C18H16Cl2N4O2S2 (P-1): theory against experiment

Volume: calculated: HSE06+D3 11.02 Å³/atom; r²SCAN+rVV10 10.44 Å³/atom; rVV10 10.54 Å³/atom; r²SCAN+D3(BJ) 10.53 Å³/atom | measured: 11.07 Å³/atom (300 K, diffraction)